First-principles data

formula; space group; system; lab value; theory; remark; result
rhombohedral Li7NbO6; #146; -; -; Boltzmann equation in the hybrid HSE06; -; "HSE06 BTE fraction of phonon thermal conductivity arising from intermode tunneling at 300 K 24.31 %; ratio of κ_L along the most conductive direction to that along the least conductive at 300 K (Boltzmann transport, HSE06) 1.38; lowest principal lattice thermal conductivity (LTC) at 300 K from an HSE06 phonon BTE calculation 3.05 W/(m K); mean ratio of phonon linewidth to phonon frequency at 300 K from the Boltzmann equation with HSE06 force constants 5.34 %; directionally averaged HSE06 κ_L at 300 K 3.44 W/(m K)"
rhombohedral InGeTe; #166; -; -; DFT (r2SCAN); -; "elastic shear modulus 14 GPa; tensile modulus 34 GPa"
monoclinic Cu2Ga2SeS3; #5; -; -; DFT (r2SCAN); -; E_f -0.7 eV per atom
triclinic Na3B7O12; #2; -; -; hybrid DFT (HSE06); -; calculated band-gap energy 6.7 eV
orthorhombic ZnAlSbTe; #25; -; -; hybrid DFT (HSE06); -; calculated smallest valence-to-conduction band separation at the same k-point 1.52 eV
rhombohedral Ti5Sn2; #166; (11-20) slab; -; DFT (r2SCAN); -; vacuum work function 4.2 eV
tetragonal FePd7; #139; (1 1 4) slab; -; DFT (r2SCAN); -; vacuum work function 5.0 eV
YbPb; P4/mmm; -; volume 28.72 Å³/atom (diffraction); DFT (r2SCAN); -; V/N 28 Å3/atom
β-AgGaO2; -; temperature: 300, bands: hse06, carriers: holes, doping: 19; -; perturbation theory (r2SCAN); -; AMSET input high-frequency relative permittivity 4.8
orthorhombic Mg3CdSe4; #31; -; -; DFT (r2SCAN); -; "D_calc 3.87 g/cm³; E_hull (compound itself excluded from the hull) 1 meV atom⁻¹; E_coh 3.33 eV per atom"
TbPdIn; P-62m; -; -; Meep, on r2SCAN; -; "contrast for dense lines and spaces on the mask 94.2 %; best focus (BF) difference between two pitches on the photomask 11.6 nm"
hexagonal ZrMn6Ga2Sn4; #191; -; -; r2SCAN+DMFT at 600 K with a fixed double counting, paramagnetic, with an assumed rate for phonons; -; "ρ_DMFT(600 K) 212 micro-ohm cm; S(600 K) from paramagnetic DMFT 0.0 uV/K"
Lu4IrCd; F-43m; -; -; DFT (r2SCAN); -; E_f -0.6 eV per atom
orthorhombic BaY2O4; #62; gap: HSE06, wavelength: 589, thickness: 500; -; r2SCAN with independent particles and HSE06's gap, where absorption reaches 1 per μm; 0.59 eV above the gap; optical absorption edge taken at α = 1 μm⁻¹ 5.45 eV
trigonal Bi2Ge2Se5; #164; -; -; r2SCAN+D4; -; V/N 26 Å3/atom
Ga5P3Te3; Cm; temperature: 300, grain: 20; -; hybrid DFT (HSE06); -; κ_L along c at 300 K (HSE06, phonon BTE) 8.85 W/(m K)
WZnAl2; I4/mmm; -; -; DFT (r2SCAN); -; E_f -0.2 eV per atom
cubic LiPd2Sn; #225; -; -; DFT (r2SCAN); -; "D_calc 9.02 g/cm³; E_hull (compound itself excluded from the hull) -51 meV atom⁻¹; E_coh 3.90 eV per atom; N(E_F) 0.37 per eV per atom"
hexagonal HfWSi; #189; -; -; r2SCAN, for the best-conducting or the mean polarisation; above a zero of ε1 at 1.15 eV that is too damped to count; lowest plasmon energy ħω_p (highest-conductivity or averaged polarization) 21.37 eV
kesterite-type Cu2MgSnSe4; -; -; Cu2MgSnSe4 (tetragonal, I-42m): density 5.197 g/cm³ (polycrystal, calculated from X-ray cell); r2SCAN+rVV10; -; "D_calc 5.14 g/cm³; E_hull (compound itself excluded from the hull) 30 meV atom⁻¹; E_coh 3.64 eV per atom"
orthorhombic SrGaP; #62; -; -; DFT (r2SCAN); -; "elastic shear modulus 34 GPa; tensile modulus 83 GPa"
Ba2CuScO4; P4/mmm; -; -; phonons at Γ and the response to a field (r2SCAN+U+rVV10); -; "zero-frequency dielectric constant ε(0) given to AMSET 17.2; effective polar phonon energy 50 meV"
triclinic TeSe3O; #1; -; -; derived from AMSET without the carriers' screening of phonons (r2SCAN's bands fitted to HSE06's, with spin-orbit coupling), and from the phonons' Boltzmann equation (r2SCAN+rVV10); -; n-type zT_max at 600 K with κ_lat extrapolated from 300 K 0.449
HfVB4; P6/mmm; -; -; anisotropic Eliashberg theory in PBEsol; -; superconducting critical temperature T_c (anisotropic Migdal–Eliashberg) 0.1 K